Computed values

According to LAK, silver thiophosphate in Pmn21 has a calculated electronic band gap of 1.84 eV. Experimentally, it has a band gap of 2.43 eV (powder, diffuse reflectance). At the HSE06 hybrid DFT level, Zn4InAlO7 in P63/mmc shows a calculated electronic band gap of 2.88 eV. At the PBE+U level, HfZr3O8 in Immm shows a calculated electronic band gap of 3.61 eV. According to DFT (PBE), a sheet of Mn2S2Se has a calculated electronic band gap of 0.00 eV. According to HSE06 hybrid DFT, cubic calcium titanate has a calculated electronic band gap of 3.34 eV. Measurements on CaTiO3 (Pnma) find a band gap of 3.49 eV. At the r2SCAN meta-GGA level, rock-salt cesium chloride shows a calculated electronic band gap of 5.51 eV. Measurements on CsCl (CsCl type, Pm-3m) find a band gap of 8.3 eV (mostly low-temperature values). At the optB88-vdW level, CaSnPbCl6 in P312 (+2.4% (0001) biaxial strain) shows a calculated electronic band gap of 2.76 eV. According to DFT (PBE), PtSiCSn in P3m1 (external pressure of 12 GPa) has a calculated electronic band gap of 0.00 eV. At the HSE06 hybrid DFT level, cadmium chromate in I41/amd shows a calculated electronic band gap of 3.50 eV. At the GW (G0W0@PBE) level, KTlI2 in P-3m1 shows a calculated electronic band gap of 4.56 eV. At the PW91 level, D023 ZrAl3 in I4/mmm shows a calculated electronic band gap of 0.00 eV. Experimentally, it has a band gap of 0 eV (tetragonal, a metal, no gap). At the DFT (PBE) level, Ti3B2Si in P63/mmc (constrained to the Ti3C2Si lattice) shows a calculated electronic band gap of 0.00 eV. At the DFT (PBE) level, TaW2Mo3C6 in P3m1 (+0.75% (0001) biaxial strain) shows a calculated electronic band gap of 0.00 eV. At the r2SCAN meta-GGA level, HfZr2N3 in P2/m (-1.5% (001) biaxial strain) shows a calculated electronic band gap of 0.00 eV. At the r2SCAN meta-GGA level, HfZr2TiN4 in C2/m (uniaxially strained by -1% along [001]) shows a calculated electronic band gap of 0.00 eV. At the GW (G0W0@LDA) level, B1 zinc oxide shows a calculated electronic band gap of 2.32 eV. As measured, ZnO (wurtzite, P63mc) has a band gap of 3.2 eV.